| crystal | space group | case | experimental value | method | remark | result |
|---|---|---|---|---|---|---|
| Ti4V3Mn5 | Amm2 | - | - | PBE | - | net spin moment 0.00 Bohr magnetons per atom |
| WAl3N4 (tungsten aluminum nitride) | P2/m, No. 10 | - | - | PET-OMat-S (machine-learned potential) | - | V/N 9.2 Å^3/atom |
| In2AlAsSb2 | P3m1, No. 156 | +1.6% biaxial strain in the (0001) plane | - | PBEsol | - | V/N 31.3 Å^3/atom |
| Ge2SSe | - | free-standing 2D crystal | - | rev-vdW-DF2 | - | valence band maximum below the vacuum level 4.55 eV |
| InB7P5As3 | Cm, No. 8 | - | - | GFN1-xTB (tight binding) | without LO-TO splitting | highest Γ-point phonon frequency 746 1/cm |
| intermetallic AuIn2 | P-3m1, No. 164 | - | AuIn2 (Fm-3m): Debye temperature = 187 K | PBE | - | θ_D from the mean sound velocity 131.1 K |
| K2CuBiBr6 (potassium copper bismuth bromide) | Fm-3m, No. 225 | - | - | PBE | - | V/N 33.7 Å^3/atom |
| CrI2 (chromium(II) iodide) | P2_1, No. 4 | +3% biaxial strain in the (010) plane | unstrained CrI2 (Cmc21): ordered moment = 2.95 μB (for Cr, 8 K, time-of-flight neutron powder diffraction) | vdW-DF-C09 | - | largest atomic spin magnetic moment 3.778 μB |
| BiSbGa2Te6 | - | sheet, +1.5% biaxial strain in its plane | - | LDA | doubtful | CBM depth below vacuum 4.69 eV |
| TiNbSi2 (titanium niobium silicide) | Cmmm, No. 65 | -1.2% biaxial strain in the (001) plane | - | WC | - | near-Fermi-level density of states (DOS, window half-width ≈ 0.2 eV) 0.540 states/eV per atom |
| intermetallic Ru4IrCu3Al6 | Amm2, No. 38 | - | - | PET-MAD-S 1.6 (machine-learned potential) | - | V/N 13.1 Å^3/atom |
| MgLiP | P-62m | - | - | PET-OMat-S (machine-learned potential) | - | bulk modulus K 59 GPa |
| Si5GeSb8 | Cc, No. 9 | - | - | PBE | - | V/N 30.7 Å^3/atom |
| L21 AlTaFe2 | - | - | - | r2SCAN | - | V/N 12.6 Å^3/atom |
| HfTa2C3 | C2/m | - | - | r2SCAN | - | V/N 11.5 Å^3/atom |
| CSi9 | I-4m2, No. 119 | - | - | GFN1-xTB (tight binding) | - | lowest zone-centre optic mode frequency (negative when imaginary) 102.5 1/cm |
| zinc blende indium phosphide | - | -1% biaxial strain in the (001) plane | - | LDA | - | strain energy 1.495 meV per atom; average in-plane stress (tensile positive) -0.971 GPa |
| HfWO4 (hafnium tungsten oxide) | Pc, No. 7 | - | - | MACE-MPA-0 (machine-learned potential) | without LO-TO splitting | highest Γ-point phonon frequency 622 1/cm |
| SnSiO4 | Imm2, No. 44 | - | - | r2SCAN | - | electron effective mass m* 0.71 m0 |
| ZrCl4 | P2/c | - | formation enthalpy = -230 kcal/mol (298 K) | rev-vdW-DF2 | - | formation enthalpy -1.98 eV atom⁻¹ |
| In4PAs2Sb | Amm2, No. 38 | - | - | PBE | - | formation enthalpy -0.18 eV atom⁻¹ |
| LaVBiO6 | P-31c | - | - | PBE+U | - | lattice constant a 5.473 angstrom; c-axis lattice parameter 10.22 angstrom |
| Mg6CdZnO8 (magnesium cadmium zinc oxide) | C2/m, No. 12 | +2.25% uniaxial strain along [100], other dimensions held | - | vdW-DF | - | electron effective mass m* 0.32 m0 |
| cubic perovskite lanthanum gallate | - | - | - | SevenNet-l3i5 (machine-learned potential) | - | structural energy difference relative to the R-3c form 55.34 meV per atom |